Q: What does DFT (PBEsol) give for theta-Al2O3 [C2/m] (at 4.5 GPa)?
A: The average volume per atom is 9.2 Å3/atom.
Measurements on Al2O3 (C2/m) at ambient pressure find a volume of 9.37 Å³/atom (diffraction).

Task: estimate the r2SCAN+SOC result for WRuCu2 [Amm2].
Answer: average volume per atom 13.2 Å3/atom

Task: estimate the DFT (r2SCAN) result for RbScZnBr₆ [P312, trigonal].
Answer: average volume per atom 34.7 Å3/atom

Task: estimate the MS0 result for InAlBSb₃ [P3m1, trigonal].
Answer: average volume per atom 27.3 Å3/atom